Computed values

DFT (PBEsol) predicts that silica in Cc (at 6 GPa) (remark: without LO-TO splitting) has a highest optical phonon frequency at Γ of 1261 cm⁻¹. In experiments on SiO2 (P42/mnm) at ambient pressure, the highest zone-centre phonon is 966.2 cm⁻¹ (Raman). RPBE+SOC predicts that delta-tungsten mononitride has an atomic volume of 10.5 Å3/atom. As measured, it has a volume of 10.23 Å³/atom (diffraction). DFT (PBE) gives Mo2Al3 in I4/mmm an atomic volume of 15.6 Å3/atom. DFT (LDA) predicts that fluorite-type lanthanum dihydride in Fm-3m (-1% (001) biaxial strain) has a DOS within ~0.2 eV of EF of 0.320 states/eV per atom and a mean carrier speed at the Fermi energy of 5.046 10⁵ m/s. DFT (LDA) predicts that titanium in P6/mmm (+0.5% strain applied along the [1-100] axis) has an atomic volume of 15.8 Å3/atom. When unstrained Ti (P63/mmc) is measured, the volume is 17.66 Å³/atom (diffraction). DFT (PBEsol) gives niobium arsenide in I4_1md (at 10 GPa) a C44 of 100.0 GPa, a VRH Poisson's ratio of 0.293, a longitudinal acoustic velocity (polycrystalline average) of 6.496 km s⁻¹, a polycrystalline shear wave velocity of 3.514 km s⁻¹ and a Debye temperature from elastic constants of 460.4 K. As measured, NbAs (Weyl semimetal phase, I41md) at ambient pressure has a Debye temperature of 450 K (single crystal, calorimetric, thermal relaxation calorimetry). GFN1-xTB (tight binding) gives hcp silver in P6_3/mmc (+0.5% (0001) biaxial strain) an elastic strain energy of 0.353 meV/atom and a ⟨σ∥⟩ (tension positive) of 0.641 GPa. WC predicts that NaNCO in R3m has an atomic volume of 14.4 Å3/atom. As measured, it has a volume of 13.93 Å³/atom (diffraction).